First-principles data

crystal; symmetry; system; experiment; method; remark; result
Ti2Cu2C; R-3m; -; -; r2SCAN; -; formation energy per atom -0.35 eV atom⁻¹
Ta3MoGe2C2; P3m1; -; -; PBEsol; -; K_0 229 GPa
InPS3Se; P1; +3% strain applied along the [001] axis; -; HISS; -; calculated E_g 3.59 eV
orthorhombic SiS2; Ibam; -3% strain applied along the [100] axis; unstrained SiS2 (Ibam): volume 24.65 Å³/atom (diffraction); optPBE-vdW; -; volume per atom 25.3 Å³/atom
ordered Cs2Te0.5Se0.5; P4/mmm; -; -; HSE06; doubtful; directionally averaged hole effective mass (harmonic mean) 2.126 m₀
BeZnGe2As4; I-4; -; -; HSE06; -; calculated E_g 1.29 eV
cinnabar (HgS); P3_221; -0.8% equibiaxial strain in (11-20); unstrained HgS (red HgS, P3121): band gap 2.1 eV; HSE06+D3(BJ); -; calculated E_g 2.06 eV
LiZrRhPb; F-43m; -; -; PBEsol; -; "lowest Γ-point phonon frequency excluding acoustic modes (imaginary reported as negative) 148.3 1/cm; relative permittivity ε_r (electronic contribution, averaged over directions) 19.55; average lattice thermal conductivity at 300 K 8.677 W/mK; average κ_L at 300 K (isotopically pure) 8.857 W/mK; directionally averaged long-wavelength refractive index 4.421; double refraction (n_e − n_o) 0.000"
Hf2Sn3S4Se6; P3m1; -; -; optB86b-vdW; -; calculated minimum direct band gap 0.924 eV
CsRbK2CdAs2; R3m; -; -; B1WC; -; volume per atom 41.2 Å³/atom
TaMo2S5Se; P3m1; -; -; PBEsol; doubtful: it includes the strain energy of another functional's geometry; formation energy per atom -0.98 eV atom⁻¹
LuNiSiN; P4/nmm; -; -; PBEsol; -; K_0 170 GPa
ScInS2; P6_3/mmc; -4.5% equibiaxial strain in (0001); -; HSE06; -; "lattice parameter a 3.570 Å; cell length c 15.25 Å; volumetric mass density 4.419 g cm⁻³; mean NN distance 2.685 Å; shortest bond length from S to its first coordination sphere 2.546 Å; longest S bond length in the first coordination shell 2.546 Å"
Al2B3As3Sb2; Imm2; at 4 GPa; -; HISS; doubtful; calculated E_g 0.30 eV
PtCu2Al4; Cmmm; -; -; r2SCAN+SOC; -; formation energy per atom -0.50 eV atom⁻¹
VCoSi; P-62m; -; -; AM05; -; magnetic moment per atom 0.00 μB/atom
Ta3Mo5; Amm2; -; -; PET-OMat-S (machine-learned potential); -; "G_VRH 80.80 GPa; E_VRH 216.9 GPa; VRH Poisson's ratio 0.342; longitudinal wave speed c_L in a polycrystal 5.136 km/s; polycrystalline transverse sound velocity 2.514 km/s; elastic-constant Debye temperature T_D 329.5 K"
L12 PtNi3; Pm-3m; -1% equibiaxial strain in (110); unstrained PtNi3 (Cu3Au type, Pm-3m): saturation moment per atom 0.415 μB (0 K, ordered state); AM05; -; magnetic moment per atom 0.55 μB/atom
ordered Sr0.5Ca0.5Al2PtPb; Amm2; -; -; N12; -; formation energy per atom -0.50 eV atom⁻¹
Ni9GaGe2; P-3m1; -; -; PET-OMat-S (machine-learned potential); -; "G_VRH 83.82 GPa; E_VRH 218.6 GPa; maximum phonon frequency at Γ (simulation cell) 283.7 1/cm; ΔE_mix vs. Pm-3m Ni3Ge and Pm-3m Ni3Ga -2.804 meV/atom; VRH Poisson's ratio 0.304; longitudinal wave speed c_L in a polycrystal 5.736 km/s"
MnZn3N; P4/mmm; -; -; HSE06; -; "N(E) within ~0.4 eV of E_F 0.254 states/eV per atom; spin polarization ratio near the Fermi energy 1.25 %; largest single-site spin moment (m_max) 3.822 μ_B"
LaPdMnGe2; I-4m2; 5 GPa; -; PBEsol; -; relative change in volume ΔV/V_0 -4.155 %
Cu2HfSTe2; C2/m; -; -; r2SCAN; -; average distance from the Hf site to its 9 nearest neighbors 2.865 Å
ordered Cd0.6Hg0.4Se; I-4m2; +1% strain applied along the [100] axis; -; Stillinger-Weber (force field); without LO-TO splitting; highest optical phonon frequency at Γ 255 1/cm
KO3Cl phase I; -; -; volume 17.05 Å³/atom (diffraction); vdW-DF-C09; doubtful: it relaxed to a cell whose proportions differ from the given one's by over 8%; volume per atom 15.8 Å³/atom
Al3PAsSb; C222; -3% strain applied along the [010] axis; -; GW (G0W0 from r2SCAN); -; calculated E_g 1.66 eV
CaH4S2Br2; C2/m; -; -; r2SCAN; -; effective mass of electrons 0.81 m₀
Ta2GeB; P63/mmc; -; -; PET-OMat-S (machine-learned potential); -; formation energy per atom -0.52 eV atom⁻¹
HfAu5Al; P4/mmm; -; -; PBEsol; -; formation energy per atom -0.33 eV atom⁻¹
NiPt; R-3m; +2.25% equibiaxial strain in (10-10); unstrained Ni0.5Pt0.5 (alloy, Fm-3m): ordered moment 0.28 μB (for Ni, magnetic diffuse neutron scattering); rev-vdW-DF2; -; "N(E) within ~0.2 eV of E_F 1.553 states/eV per atom; mean Fermi speed 3.163 10⁵ m/s; spin polarization ratio near the Fermi energy -66.62 %; largest single-site spin moment (m_max) 0.766 μ_B"
ZrNbMn2; P4/mmm; -; -; r2SCAN+SOC; -; magnetic moment per atom 0.14 μB/atom
HfSe2Br2; C2/m; -; -; rVV10; -; K_0 27 GPa